Simulation summary

Crystal; Symmetry; System; Functional; Result; experiment
IrFe; R-3m; under biaxial strain of +3% in the (0001) plane; DFT-PBEsol; "largest on-site spin moment 2.692 Bohr magnetons; E(ε) − E(0) 39.26 meV per atom; mean in-plane stress (negative in compression) 15.16 GPa"; -
V4Mn2O13; Fmmm; -; DFT-r2SCAN; largest on-site spin moment 3.560 Bohr magnetons; -
NiSb2O6; P-31m; in the unit cell of NiAs2O6; WC; largest on-site spin moment 1.552 Bohr magnetons; unstrained NiSb2O6 (P42/mnm): ordered moment 1.6 μB (for Ni, 1.5 K, neutron powder diffraction)
Bi2FeAlO6; R3; +3% uniaxial strain along [0001], other dimensions held; SCAN; largest on-site spin moment 4.058 Bohr magnetons; -
V4FeCuO12; P-1; uniaxial [100] strain of +1%; DFT (LDA); "largest on-site spin moment 3.393 Bohr magnetons; E(ε) − E(0) 0.109 meV per atom; axial stress under uniaxial loading (tensile positive) 0.346 GPa"; -
RuLa2LiO6; P21/c; under biaxial strain of -2.25% in the (010) plane; HSE06@PBE; largest on-site spin moment 1.902 Bohr magnetons; unstrained RuLa2LiO6 (P21/c): ordered moment 2.2 μB (powder, for Ru, neutron diffraction)
Ti2SrB2O7; R32; +3% strain along [11-20], no Poisson relaxation; DFT-PBEsol; "largest on-site spin moment 0.876 Bohr magnetons; E(ε) − E(0) 5.056 meV per atom; axial stress under uniaxial loading (tensile positive) 3.696 GPa"; -
TaVO4; Cmc21; -; DFT-r2SCAN; largest on-site spin moment 1.891 Bohr magnetons; -
K6MnO4; P63mc; spins alternating (0001) planes; vdW-DF-C09; largest on-site spin moment 4.052 Bohr magnetons; -
Gd2LiGe2Si; Pnnm; -; PBE+U; largest on-site spin moment 6.980 Bohr magnetons; -
Ta2CuMn2O8; P-1; -; PBE+U; largest on-site spin moment 4.580 Bohr magnetons; -
Fe3GeO5; Pmn21; -; PBE+U; largest on-site spin moment 3.730 Bohr magnetons; -